PET-MAD-S 1.6+D3(BJ) (machine-learned potential) run on WMoSSe₃ in #156, -1.5% biaxial strain in the (0001) plane finished: energy relative to the unstrained cell = 6.603 meV/atom, mean in-plane stress, positive in tension = -3.656 GPa
GFN1-xTB (tight binding) run on ZrPtSe₄ in #10, at 2 GPa (remark: doubtful: it relaxed to a cell whose proportions differ from the given one's by over 8%) finished: theoretical band gap = 0.00 eV
DFT-PBEsol run on Cu2GaBS4 in I-4 finished: density = 4.371 g/cm³, mean distance to the nearest neighbour = 2.064 Å, lattice constant a = 5.094 Å, lattice constant c = 9.835 Å, mean distance from the B site to its 4 nearest neighbours = 1.938 Å
DFT (LDA) run on Sr₂PbHf₃O₉ in #123 (remark: doubtful: it includes the strain energy of another functional's geometry) finished: formation energy = -3.42 eV per atom
DFT-PBEsol run on InGaSe₃ in #12 (remark: without LO-TO splitting) finished: highest zone-center phonon = 226 cm⁻¹
DFT-PBE run on NbGa3 in I4/mmm finished: density = 7.782 g/cm³, mean distance to the nearest neighbour = 2.707 Å, lattice constant a = 3.828 Å, lattice constant c = 8.800 Å, mean distance from the Nb site to its 12 nearest neighbours = 2.846 Å; vs experiment: a = 3.793, c = 8.705 Å (293 K, X-ray diffraction)
DFT-PBE run on Rb₂TlBiCl₆ in #225 finished: volume = 38.5 Å³ per atom
RPBE run on InSe, 2D form (remark: without LO-TO splitting) finished: highest zone-center phonon = 209 cm⁻¹